Computed values

## indium phosphide InP, (110)-oriented slab, slab thickness of about 8 Å
WC results
computed smallest direct gap: 1.270 eV

## TeSe in C2, monoclinic
HSE06@PBE results
computed smallest direct gap: 0.533 eV
measured: Se0.5Te0.5 (alloy, P3121): optical gap = 0.75 eV (approximate, nominal composition, optical absorption)

## GaAl4P5 in I-4, (100) surface, 8.7 Å film
HSE06@PBE results
computed smallest direct gap: 1.633 eV

## 4H-Ge in P63/mmc, (0001) surface, 13.2 Å film, hydrogen-capped
GGA-PBE results
remark: doubtful: the gap is so narrow that the bands may be crossed or inverted
computed smallest direct gap: 0.094 eV

## monazite-type PbCrO₄, (001) surface plane, film thickness 10.4 Å
GGA-PBEsol results
remark: doubtful
computed smallest direct gap: 1.792 eV
measured: bulk PbCrO4 (monazite, monoclinic P21/n, P21/c): band gap = 2.3 eV (optical absorption)

## potassium lithium gold sulfide KLiAu₂S₂ in Amm2, orthorhombic, (010) surface plane, film thickness 5.9 Å
HSE06@PBE results
remark: doubtful: the cells may differ in a second way, such as a distortion that only some of them made, so their differences needn't come from the stated change
computed smallest direct gap: 2.922 eV

## bismuth telluride Bi₂Te₃ in R3̄m, rhombohedral, ultrathin sheet, 1L
HSEsol results
computed smallest direct gap: 1.786 eV
measured: bulk Bi2Te3 (R-3m): smallest direct gap = 0.18 eV

## barium silver sulfide BaAg₂S₂ in P3̄m1, trigonal, (112̄0) surface plane, film thickness 8.8 Å
PBE+D3 results
computed smallest direct gap: 1.283 eV

## NaSbTe₂ in R3̄m, rhombohedral, (112̄0) surface plane, film thickness 6.5 Å
LDA results
remark: doubtful: the gap is so narrow that the bands may be crossed or inverted
computed smallest direct gap: 0.127 eV
measured: bulk NaSbTe2 (alloy, Fm-3m): band gap = 0.47 eV

## tetragonal ZrO₂, (100) surface plane, film thickness 7.1 Å
HSE06@PBE results
computed smallest direct gap: 5.344 eV
measured: ZrO2 (tetragonal, P42/nmc): smallest direct gap = 5.87 eV (film, nanostructure, 5 nm layers in Al2O3 nanolaminate, Al2O3 absorption subtracted, optical transmission and reflection)

## hafnium zirconium selenide Hf₂ZrSe₆ in C2/m, monoclinic, ultrathin sheet, 1L
HSE06@PBE results
computed smallest direct gap: 1.437 eV

## ThSiO4 in I41/amd, (110) surface, 12.6 Å film
HSEsol results
computed smallest direct gap: 5.833 eV

## ZnTa2O6 in C2, (001) surface, 17.5 Å film
HSE06@PBE results
computed smallest direct gap: 5.893 eV
measured: bulk ZnTa2O6 (Pbcn): band gap = 4.36 eV

## Sb6STe8 in C2/m, sheet, 2 layers
SCAN results
computed smallest direct gap: 0.495 eV

## Be3ZnS2Se2 in R3m, (11-20) surface, 5.4 Å film
HSE results
computed smallest direct gap: 2.862 eV

## Sn₂SSe in Pmn2₁, orthorhombic, (100) surface plane, film thickness 6.2 Å
HSE results
computed smallest direct gap: 1.382 eV